Simulation summary

Ge3Si5 in Cmm2, +0.8% uniaxial strain along [010] by r²SCAN -> theoretical smallest direct gap 0.604 eV
KScHf2O6 in Amm2 by r²SCAN -> volume 14 Å³/atom
ZnMgO2 in R3m, uniaxially strained by -1.2% along [11-20] by GGA-PBE -> mean transverse strain 0.395 %
Ga2PSb in P3m1, (0001)-plane biaxial strain: +2% by SevenNet-0 (machine-learned potential) -> volume 26 Å³/atom
NbWSe2Te2 in P3m1, +3% biaxial strain in the (0001) plane by rev-vdW-DF2 -> density of states within about 0.2 eV of the Fermi level 0.576 states/eV per atom, energy relative to the unstrained cell 19.46 meV/atom, mean in-plane stress, positive in tension 4.377 GPa
TaSbO5 in Pm, (001)-plane biaxial strain: -4.5% by GGA-PBEsol -> volume 13 Å³/atom
ReMoS4 in P-6m2 by revPBE -> density of states within about 0.2 eV of the Fermi level 0.563 states/eV per atom
lanthanum yttrium oxide in P3m1, (10-10)-plane biaxial strain: +4.5% by HSE06@PBE -> theoretical smallest direct gap 5.991 eV
Zr3Hf3Ge2O16 in C2 by GGA-PBE -> volume 11 Å³/atom
AlBN2 in Pmma by rev-vdW-DF2 -> electron effective mass 0.50 m_e
KLi2FeO3 in Cmcm by PBE+U -> lattice constant a 8.772 Å, lattice constant b 6.542 Å, lattice constant c 6.109 Å
CuBiSeO in P4/nmm by r²SCAN -> volume 17 Å³/atom
NbTaP2 in P-6m2 by GGA-PBEsol (remark: without LO-TO splitting) -> highest zone-center phonon 396 cm-1
strontium stannate in Pm-3m, keeping the SrRuO3 lattice by GGA-PBEsol -> mean distance to the nearest neighbour 2.115 Å, mean distance from the Sn site to its 6 nearest neighbours 1.954 Å
zinc-blende SnGe by GGA-PBE -> shear modulus (Hill average) 28.78 GPa, Young's modulus (Hill average) 70.51 GPa, elastic constant C11 70.68 GPa, elastic constant C12 28.74 GPa, elastic constant C44 35.59 GPa, Poisson's ratio (Hill average) 0.225
ilmenite-type cadmium titanate by GGA-PBE (remark: without LO-TO splitting) -> highest zone-center phonon 657 cm-1 [measured: highest zone-centre phonon = 694 cm⁻¹ (powder, Raman spectroscopy)]